Computed values

According to LDA (VWN), Fe4Co2PdNi (P4mm) (pressure: 6 GPa) has a calculated energy band gap of 0.0 eV.
According to DFT (LDA), Ti4InPbN2 (P-6m2) has a calculated energy band gap of 0.0 eV.
According to DFT-r2SCAN, FeB-type zirconium monogermanide (biaxially strained by -2.25% in the (001) plane) has a calculated energy band gap of 0.0 eV. When unstrained ZrGe (Pnma) is measured, the band gap is 0 eV (metallic, no gap).
At the DFT-HSE06 level, wurtzite ZnTe (P63mc) shows a calculated energy band gap of 2.2 eV. As measured, ZnTe (P63mc) has a band gap of 2.3 eV (nanostructure, micro-photoluminescence of single nanowires at room temperature).
According to DFT-HSE06, Ta3MnO8 (Cm) (same cell size and shape as V3MnO8) (remark: doubtful) has a calculated energy band gap of 0.3 eV.
At the N12-SX level, HfZr3Se6Te2 (P3m1) (at 4.5 GPa) shows a calculated energy band gap of 0.0 eV.
According to DFT (LDA), C7H8S (P21) (pressure: 2 GPa) has a calculated energy band gap of 3.3 eV.
At the DFT-HSE06 level, CoTi2Si2 (C2/m) shows a calculated energy band gap of 0.0 eV.
According to DFT-HSE06, Ti3Fe4In (P4/mmm) has a calculated energy band gap of 0.0 eV.
According to DFT-HSE06, NiAu2Sn4 (R-3m) (same cell size and shape as PdAu2Sn4) has a calculated energy band gap of 0.0 eV.
According to PBEsol+DMFT, CoPd4Ni2Cu (P4mm) (biaxially strained by +1% in the (001) plane) has a calculated energy band gap of 0.0 eV.
At the OFR2 level, HfTi2Pt4Sb4 (C2) shows a calculated energy band gap of 0.9 eV.
At the DFT-HSE06 level, Nb16CuPt (Cmmm) (+2.4% biaxial strain in the (010) plane) shows a calculated energy band gap of 0.0 eV.
According to evGW@r2SCAN, OsCl4 (osmium tetrachloride) (Cmmm) (biaxially strained by +1% in the (001) plane) has a calculated energy band gap of 3.0 eV.
At the DFT-HSE06 level, Ga6AlPSb6 (Imm2) (biaxially strained by -3% in the (001) plane) shows a calculated energy band gap of 0.9 eV.
At the MS1 level, CuCdGe2As4 (I-4) shows a calculated energy band gap of 0.0 eV.
According to HSE06+D3, MgGeO3 (magnesium metagermanate) (P21/m) (pressure: 2 GPa) has a calculated energy band gap of 5.2 eV. Measurements on MgGeO3 (Pbca) at ambient pressure find an optical gap of 5.68 eV (polycrystal, 295 K, diffuse reflectance).
At the rSCAN level, ordered In1.5Al0.5PBi (P1) shows a calculated energy band gap of 0.0 eV.
At the DFT-PBEsol level, Mn3Fe3Pd2Ni4 (P2/m) shows a calculated energy band gap of 0.0 eV.
At the DD-r2SCANH level, LaCuOTe (lanthanum copper oxytelluride) (P4/nmm) shows a calculated energy band gap of 2.4 eV. In experiments on LaCuOTe (P4/nmm), the band gap is 2.4 eV (indirect).
At the DD-RSH-CAM level, C18H16N4O2 (P-1) (pressure: 4 GPa) shows a calculated energy band gap of 3.2 eV.
According to HSE06+D3, VNO5 (P4/nmm) has a calculated energy band gap of 2.8 eV.
According to CAM-B3LYP, Ca2NiPdO6 (R-3) (R-3 order with 100% unlike pairs) has a calculated energy band gap of 5.9 eV.
According to DFT-HSE06, ordered In0.75Al0.25P (R-3m) (pressure: 6 GPa) has a calculated energy band gap of 0.0 eV. In the lab, In0.75Al0.25P (alloy, P63mc) shows a band gap of 2.05 eV (nanostructure, 300 K, cathodoluminescence).
At the CAM-B3LYP level, Pd3ZnO6 (Cmmm) (uniaxial strain ∥ [010]: -1.5%) shows a calculated energy band gap of 4.0 eV.
According to DFT-PBEsol, Nb2Al (I4/mmm) has a calculated energy band gap of 0.0 eV. In the lab, Nb2Al (P42/mnm) shows a band gap of 0 eV (a metal, no gap).
According to DFT (LDA), CuBi2O6 (C2) has a calculated energy band gap of 0.0 eV.
At the HSE06+D3 level, PTeF3 (Pmn21) (pressure: 8 GPa) shows a calculated energy band gap of 2.9 eV.
According to optB86b-vdW, Ge3Si2C (Cm) has a calculated energy band gap of 0.0 eV.
According to HISS+SOC, Bi2O2Se (bismuth oxyselenide) (I4/mmm) has a calculated energy band gap of 1.2 eV.
At the DFT-r2SCAN level, AgAlS2 (silver aluminum sulfide) (P42/m) shows a calculated energy band gap of 3.4 eV. As measured, AgAlS2 (I-42d) has a band gap of 3.19 eV (single crystal, 300 K, thermoreflectance).
According to DFT-HSE06, TiPtSi (P-62m) has a calculated energy band gap of 0.0 eV.